Calculated properties

According to r2SCAN+U, Bi4 Ni2 O9 in P2₁/c has a V/N of 13 Å³ per atom.
According to r2SCAN, ZnSi4C3N2 in I-4m2 has a V/N of 10 Å³ per atom.
At the r2SCAN level, O6 Pt2 Sn1 in Pm shows a V/N of 12 Å³ per atom.
According to r2SCAN+U, Ag1 Cu2 O6 Sr3 in Cmcm has a V/N of 15 Å³ per atom.
According to r2SCAN, Hf1 N6 Sc1 Zn6 in P-3m1 has a V/N of 12 Å³ per atom.
At the r2SCAN level, C40 tantalum disilicide shows a V/N of 14 Å³ per atom. In the lab, it shows a volume of 14.47 Å³/atom (diffraction).
According to r2SCAN, Ge1 V1 in Pnma has a V/N of 16 Å³ per atom.
According to HSE06, Mg1 O6 Pt1 Te1 in P-31c has a V/N of 11 Å³ per atom.
At the PBEsol level, MgHfGa2 in P4/mmm shows a V/N of 17 Å³ per atom.
At the r2SCAN+U level, Cu5 O6 in P2/m shows a V/N of 16 Å³ per atom.
According to r2SCAN+rVV10, CsTlCdTe3 in Cc has a V/N of 41 Å³ per atom.
At the r2SCAN level, B4 H1 Li1 Mg3 Sn1 in P3m1 shows a V/N of 12 Å³ per atom.
According to HSE06, YN in P63/mmc has a V/N of 14 Å³ per atom. Experimentally, YN (Fm-3m) has a volume of 14.65 Å³/atom (diffraction).
At the r2SCAN level, Dy1 Er1 Ni3 O1 P3 in P4/nmm shows a V/N of 14 Å³ per atom.
At the r2SCAN level, C3 Ti1 V2 in C2/m shows a V/N of 9 Å³ per atom.
At the r2SCAN level, Cs2 Ga1 Lu1 O4 in Cc shows a V/N of 23 Å³ per atom.
According to HSEsol, Br1 Ca1 Cl4 Na1 in Pnma has a V/N of 30 Å³ per atom.
At the PBEsol level, ScPt2Ge in Cmcm shows a V/N of 16 Å³ per atom.
At the PBEsol level, Ru2 Th1 Zr1 in Fm-3m shows a V/N of 19 Å³ per atom.
At the r2SCAN level, SiPS in Pnma shows a V/N of 22 Å³ per atom.
At the r2SCAN level, Ba1 Fe2 Ge2 in I4/mmm shows a V/N of 22 Å³ per atom.
According to r2SCAN, B4 Pt1 V4 in Immm has a V/N of 10 Å³ per atom.
At the HSE06 level, Al1 Cu1 N4 W1 Zn1 in I-4 shows a V/N of 12 Å³ per atom.
At the r2SCAN level, Mg6In2N in P4/mmm shows a V/N of 19 Å³ per atom.